crystal & symmetry & case & theory & remark & result & experimental value \\
\hline
RbCdScN$_{2}$ & No. 115 & - & PBE & - & static ε$_{r}$ 15.6 & - \\
B$_{4}$As$_{3}$Sb & No. 8 & -2% biaxial strain in the (001) plane & PBEsol & - & total energy per atom referenced to zero strain 11.75 meV atom⁻¹; mean in-plane stress (negative in compression) -6.551 GPa & - \\
La2ScAlO6 & C2/m & - & SevenNet-0 (machine-learned potential) & without LO-TO splitting & top zone-centre optical mode 686 1/cm & - \\
TaWN2 & P-6m2 & - & LDA & - & DOS within ~0.2 eV of E$_{F}$ 0.394 states/eV per atom; ⟨v$_{F}$⟩ 5.822 10⁵ m/s & - \\
cubic Laves phase NbCo$_{2}$ & - & - & PBE & - & E$_{f}$ -0.17 eV/atom & formation enthalpy = -13.7 kcal/mol (298 K) \\
SnSi5 & P3m1 & - & SevenNet-0 (machine-learned potential) & - & E$_{f}$ 0.09 eV/atom & - \\
TiO2 & Fd-3m & - & PBE & - & G$_{VRH}$ 17.52 GPa; VRH Young's modulus 49.41 GPa; ν$_{H}$ 0.410; longitudinal sound velocity v$_{l}$ (polycrystalline) 8.000 km/s; polycrystalline transverse sound velocity 3.125 km/s; Debye characteristic temperature from elastic data 362.4 K & TiO2 (P42/mnm): Poisson's ratio = 0.276 (Hill average of measured elastic constants), longitudinal speed of sound = 9.26 km/s (Voigt-Reuss-Hill average of measured elastic constants); TiO2 (phase not stated): Young's modulus = 285 GPa (ceramic); TiO2 (rutile, P42/mnm): shear modulus = 108.1 GPa (isotropic polycrystalline average), transverse speed of sound = 5.4 km/s (single crystal), Debye temperature = 760 K \\
TaNb2CO2 & Cm & +1.5% uniaxial strain along [010] & TPSS & - & DOS within ~0.2 eV of E$_{F}$ 0.534 states/eV per atom; total energy per atom referenced to zero strain 2.426 meV atom⁻¹; tension-positive uniaxial stress 4.774 GPa & - \\